Simulation summary

## LaPd3S4 in Pm-3n, No. 223
r2SCAN results
cell volume per atom: 19.4 Å³/atom

## LiBeAs in P4/nmm
r2SCAN+rVV10 results
cell volume per atom: 14.3 Å³/atom
measured: volume = 14.57 Å³/atom (diffraction)

## FeGe2Mn3 in Amm2, No. 38
r2SCAN results
cell volume per atom: 13.9 Å³/atom

## BaBi2Mo4O16 in C2/c
r2SCAN+rVV10 results
cell volume per atom: 14.1 Å³/atom